Computed values

PBE+D3(BJ) gives S2 Se2 V1 W1 in P3m1 (biaxially strained by +3% in the (0001) plane) an a-axis lattice constant of 3.311 Å, a lattice parameter c of 12.05 Å, a calculated density of 6.629 g/cm³, a mean NN distance of 2.441 Å, a minimum first-shell distance around Se of 2.511 Å and a longest Se bond length in the first coordination shell of 2.551 Å.
r2SCAN+rVV10 predicts that Al1 B1 N2 in P6̄2m has an a-axis lattice constant of 4.871 Å, a lattice parameter c of 6.466 Å, a calculated density of 2.468 g/cm³ and a mean NN distance of 1.550 Å.
r²SCAN predicts that C1 N4 Zr5 in C2/m (biaxially strained by +0.8% in the (100) plane) has an a-axis lattice constant of 10.79 Å, a unit cell dimension b of 3.288 Å, a lattice parameter c of 8.060 Å, a calculated density of 7.011 g/cm³, a mean NN distance of 2.285 Å and a minimum first-shell distance around Zr of 2.272 Å.
GGA-PBEsol predicts that Fe1 W1 in Cmmm (+1% [001] uniaxial strain) has an a-axis lattice constant of 3.115 Å, a unit cell dimension b of 4.183 Å, a lattice parameter c of 4.121 Å, a calculated density of 14.83 g/cm³, a mean NN distance of 2.583 Å and a minimum first-shell distance around Fe of 2.583 Å.
rev-vdW-DF2 gives TaMo3S8 in P-6m2 an a-axis lattice constant of 3.208 Å, a lattice parameter c of 24.54 Å, a calculated density of 5.507 g/cm³ and a mean NN distance of 2.426 Å.
GGA-PBE predicts that ordered Ge₀.₆₂₅Sn₀.₃₇₅ in P3m1 (biaxially strained by -1% in the (112̄0) plane) has an a-axis lattice constant of 4.280 Å, a lattice parameter c of 14.02 Å, a calculated density of 5.328 g/cm³, a mean NN distance of 2.567 Å, a minimum first-shell distance around Ge of 2.473 Å and a longest Ge bond length in the first coordination shell of 2.677 Å.
GGA-PBE gives Mn6 P4 Ti1 in P6̄m2 an a-axis lattice constant of 6.762 Å and a lattice parameter c of 3.315 Å.
GGA-PBEsol predicts that cubic perovskite cesium lead bromide has an a-axis lattice constant of 5.866 Å, a calculated density of 4.770 g/cm³ and a mean NN distance of 3.176 Å. In the lab, it shows a = 5.874 Å (cubic perovskite). In the lab, CsPbBr3 (orthorhombic, Pnma) shows a density of 4.87 g/cm³ (300 K).
GGA-PBE predicts that TiNiSi-type MnNiGe (+1.2% [010] uniaxial strain) has an a-axis lattice constant of 5.978 Å, a unit cell dimension b of 3.708 Å, a lattice parameter c of 7.087 Å, a calculated density of 7.875 g/cm³, a mean NN distance of 2.396 Å and a minimum first-shell distance around Mn of 2.530 Å. Experimentally, MnNiGe (Pnma) has a = 6.041, b = 3.717, c = 7.078 Å (100 K, synchrotron powder XRD, on the paper's own axes).
GGA-PBEsol predicts that Cd1 Mg4 O6 Zn1 in P3̄m1 (+2% [112̄0] uniaxial strain) has an a-axis lattice constant of 3.041 Å, a lattice parameter c of 14.97 Å, a calculated density of 5.075 g/cm³, a mean NN distance of 2.118 Å, a minimum first-shell distance around O of 2.089 Å and a longest O bond length in the first coordination shell of 2.333 Å.
PBE+U gives Co2Mn3FeO8 in R-3m an a-axis lattice constant of 6.052 Å and a lattice parameter c of 14.65 Å.
GGA-PBE predicts that C1 N3 Nb2 Ta2 in P3m1 has an a-axis lattice constant of 3.006 Å, a lattice parameter c of 11.09 Å, a calculated density of 11.51 g/cm³, a mean NN distance of 2.202 Å, a minimum first-shell distance around Ta of 2.192 Å and a longest Ta bond length in the first coordination shell of 2.258 Å.
PBE+U predicts that MgFeBO₄ warwickite has an a-axis lattice constant of 9.374 Å, a unit cell dimension b of 3.124 Å and a lattice parameter c of 9.479 Å. Measurements on it find a = 9.28, b = 9.422, c = 3.115 Å (orthorhombic warwickite, single crystal, 296 K, X-ray diffraction, on the paper's own axes).
GGA-PBEsol gives La1 Re3 Si2 in P6/mmm (biaxially strained by +2% in the (0001) plane) an a-axis lattice constant of 5.545 Å, a lattice parameter c of 3.933 Å, a calculated density of 11.95 g/cm³, a mean NN distance of 2.646 Å, a minimum first-shell distance around Si of 2.535 Å and a longest Si bond length in the first coordination shell of 2.535 Å.
PBE+D3(BJ) predicts that Nb1 S3 Se1 Ta1 in P3m1 (biaxially strained by +0.8% in the (0001) plane) has an a-axis lattice constant of 3.358 Å, a lattice parameter c of 12.07 Å, a calculated density of 6.325 g/cm³, a mean NN distance of 2.493 Å, a minimum first-shell distance around Ta of 2.462 Å and a longest Ta bond length in the first coordination shell of 2.602 Å.
GGA-PBEsol gives As2 Ge1 K2 in Ibam (biaxially strained by +3% in the (001) plane) an a-axis lattice constant of 7.151 Å, a unit cell dimension b of 13.67 Å, a lattice parameter c of 6.504 Å, a calculated density of 3.141 g/cm³, a mean NN distance of 2.862 Å and a minimum first-shell distance around K of 3.451 Å. When As2 Ge1 K2 (Ibam) is measured, a = 7.028, b = 13.292, c = 6.548 Å (diffraction, on the paper's own axes).
GGA-PBE predicts that Sr3PBi in P-6m2 has an a-axis lattice constant of 5.119 Å, a lattice parameter c of 9.573 Å, a calculated density of 3.844 g/cm³ and a mean NN distance of 3.072 Å.
PBE+D3(BJ) gives InSe in R3m (+0.75% biaxial strain in the (0001) plane) an a-axis lattice constant of 4.057 Å, a lattice parameter c of 24.66 Å, a calculated density of 5.493 g/cm³, a mean NN distance of 2.662 Å, a minimum first-shell distance around Se of 2.662 Å and a longest Se bond length in the first coordination shell of 2.663 Å. Measurements on unstrained InSe (rhombohedral, R3m) find a = 4 Å (X-ray diffraction) and a density of 5.53 g/cm³.
GGA-PBEsol gives Al2 In1 O6 Sc1 in R3 (biaxially strained by -1% in the (0001) plane) an a-axis lattice constant of 5.059 Å, a lattice parameter c of 13.36 Å, a calculated density of 5.212 g/cm³, a mean NN distance of 1.914 Å, a minimum first-shell distance around O of 1.872 Å and a longest O bond length in the first coordination shell of 2.275 Å.
GGA-PBE predicts that MnFeAlSb in P21 (-1.5% uniaxial strain along [001]) has an a-axis lattice constant of 4.893 Å, a unit cell dimension b of 4.956 Å, a lattice parameter c of 4.838 Å, a calculated density of 7.345 g/cm³, a mean NN distance of 2.514 Å and a minimum first-shell distance around Al of 2.473 Å.
PBE+D3(BJ) gives Nb2W2SSe7 in P3m1 an a-axis lattice constant of 3.329 Å, a lattice parameter c of 25.21 Å, a calculated density of 7.811 g/cm³, a mean NN distance of 2.543 Å, a minimum first-shell distance around Se of 2.542 Å and a longest Se bond length in the first coordination shell of 2.579 Å.
PBE+D3(BJ) predicts that Al4 S1 Se2 Te1 in P3m1 has an a-axis lattice constant of 3.769 Å, a lattice parameter c of 16.33 Å, a calculated density of 3.517 g/cm³ and a mean NN distance of 2.471 Å.
DFT-LDA predicts that ordered Al₀.₇₅In₀.₂₅N in Pm3̄m has an a-axis lattice constant of 4.224 Å, a calculated density of 5.548 g/cm³, a mean NN distance of 2.112 Å, a minimum first-shell distance around In of 2.112 Å and a longest In bond length in the first coordination shell of 2.112 Å.
GGA-PBEsol predicts that Co3 Fe2 Ni3 in P4mm has an a-axis lattice constant of 3.489 Å, a lattice parameter c of 6.949 Å, a calculated density of 9.121 g/cm³ and a mean NN distance of 2.453 Å.
GGA-PBE gives F1 O7 Sb3 in Cmmm (biaxially strained by +2% in the (010) plane) an a-axis lattice constant of 6.637 Å, a unit cell dimension b of 10.92 Å, a lattice parameter c of 3.909 Å, a calculated density of 5.819 g/cm³, a mean NN distance of 2.004 Å and a minimum first-shell distance around O of 1.955 Å.
GGA-PBEsol gives Si6CGe5 in P3m1 (-1.5% biaxial strain in the (0001) plane) an a-axis lattice constant of 3.748 Å, a lattice parameter c of 18.84 Å, a calculated density of 3.938 g/cm³, a mean NN distance of 2.258 Å, a minimum first-shell distance around Si of 1.900 Å and a longest Si bond length in the first coordination shell of 2.393 Å.
GGA-PBEsol predicts that Hf1 O6 Zr2 in Immm (pressurized to 8 GPa) has an a-axis lattice constant of 3.538 Å, a unit cell dimension b of 5.003 Å, a lattice parameter c of 10.61 Å, a calculated density of 8.079 g/cm³, a mean NN distance of 2.159 Å and a minimum first-shell distance around O of 2.154 Å.
DFT-LDA predicts that rock-salt vanadium carbide in Fm3̄m has an a-axis lattice constant of 4.093 Å, a calculated density of 6.099 g/cm³ and a mean NN distance of 2.046 Å. In experiments on it, a = 4.158 Å (cubic) and the density is 5.8 g/cm³ (given as specific gravity).
GGA-PBE predicts that Ag1 Al2 Cu1 in P2/m (biaxially strained by +1.2% in the (001) plane) has an a-axis lattice constant of 4.686 Å, a unit cell dimension b of 2.934 Å, a lattice parameter c of 4.883 Å, a calculated density of 6.017 g/cm³, a mean NN distance of 2.673 Å and a minimum first-shell distance around Cu of 2.673 Å.
GGA-PBEsol predicts that Sr3CoIrO6 in R-3c (+1.5% biaxial strain in the (0001) plane) has an a-axis lattice constant of 9.694 Å, a lattice parameter c of 10.91 Å, a calculated density of 6.845 g/cm³, a mean NN distance of 2.156 Å, a minimum first-shell distance around O of 2.026 Å and a longest O bond length in the first coordination shell of 2.141 Å. When unstrained Sr3CoIrO6 (R-3c) is measured, a = 9.598, c = 11.138 Å (4 K, neutron powder diffraction).
GGA-PBE predicts that Co1 Cu5 Sn6 in P3̄m1 (+2% [11̄00] uniaxial strain) has an a-axis lattice constant of 4.185 Å, a lattice parameter c of 15.29 Å, a calculated density of 7.928 g/cm³, a mean NN distance of 2.614 Å, a minimum first-shell distance around Co of 2.509 Å and a longest Co bond length in the first coordination shell of 2.666 Å.
PBE+D3(BJ) predicts that In3GaSe2S2 in P3m1 (-1.5% biaxial strain in the (0001) plane) has an a-axis lattice constant of 3.828 Å, a lattice parameter c of 16.44 Å, a calculated density of 5.064 g/cm³, a mean NN distance of 2.539 Å, a minimum first-shell distance around Se of 2.496 Å and a longest Se bond length in the first coordination shell of 2.619 Å.